Computed values

PBE0@PBE predicts that Mg3 Te4 Zn1 (P-43m) (+2% biaxial strain in (111), no Poisson relaxation) has a calculated band gap of 3.06 eV.

DFT (PBE) gives In2Si2O7 (C2/m) (+1% biaxial strain in the (001) plane) a volume per atom of 12.6 Å3/atom. In the lab, unstrained In2Si2O7 (C2/m) shows a volume of 11.89 Å³/atom (300 K, diffraction).

DFT (PBE) predicts that Ge2 La1 Rh2 (I4/mmm) (remark: doubtful: it includes the strain energy of another functional's geometry) has a formation energy of -0.85 eV per atom.

r2SCAN meta-GGA predicts that MnAg (Pm-3m) (remark: not the ground state) has a volume per atom of 16.7 Å3/atom.

r2SCAN meta-GGA predicts that a 2D slab of Bi1 Ge2 S5 Sb1 (isotropic in-plane strain of +1.5%) has an average nearest-neighbour interatomic distance of 2.717 Å, a vertical distance between the top and bottom atoms of 12.63 Å, a shortest bond length from S to its first coordination sphere of 2.671 Å and a maximum distance from S to its first-shell neighbors of 2.988 Å.

PET-OMAD-S+D3(BJ) (machine-learned potential) gives O2 Si1 (C2/c) (uniaxially strained by -1.5% along [100]) an E(ε) − E(0) of 0.707 meV/atom and a σ (uniaxial, tension positive) of -1.092 GPa.

DFT-LDA predicts that AgCuAl2 (P-6m2) has a formation energy of -0.11 eV per atom.

RPBE gives Ba1 O6 Sr1 Zr2 (Pmm2) a formation energy of -3.10 eV per atom.

HSEsol predicts that a 2D slab of Hf2 Se1 Te3 (remark: doubtful: the step to a band edge, which was taken from another method's bands, may not hold here) has a calculated minimum direct band gap of 0.265 eV.

r2SCAN meta-GGA predicts that cubic ZnS ((001)-plane biaxial strain: -1.2%) has a direction-averaged hole mass mh (harmonic mean) of 0.395 m_e. In the lab, unstrained ZnS (zincblende, F-43m) shows a hole mass of 0.59 m_e (300 K).

rigid-ion Morse (force field) gives O2 Sn1 (Pbca) a bulk modulus K of 189 GPa. As measured, O2 Sn1 (rutile, P42/mnm) has a bulk modulus of 203 GPa.

DFT (PBEsol) gives KLiO8I2 (R-3m) (at 7.5 GPa) a calculated minimum direct band gap of 1.676 eV.

DFT-LDA gives Bi1 Na2 Sb1 Sc1 (P4/nmm) (pressurized to 1.5 GPa) a density of states N(E) averaged over approximately EF ± 0.2 eV of 0.847 states/eV per atom.

DFT-LDA gives Hf4 Nb1 (P-3m1) (pressurized to 1 GPa) a volume per atom of 20.1 Å3/atom.

DFT (PBEsol) predicts that MnFeCo2 (Imm2) (-2.4% biaxial strain in the (001) plane) (remark: doubtful) has an E(ε) − E(0) of 18.44 meV/atom.

DFT (PBEsol) gives gamma-CuBr (F-43m) (+2% biaxial strain in the (111) plane) (remark: without LO-TO splitting) a highest optical phonon frequency at Γ of 140 cm-1. When unstrained CuBr (F-43m) is measured, the highest zone-centre phonon is 135 cm⁻¹ (77 K, inelastic neutron scattering).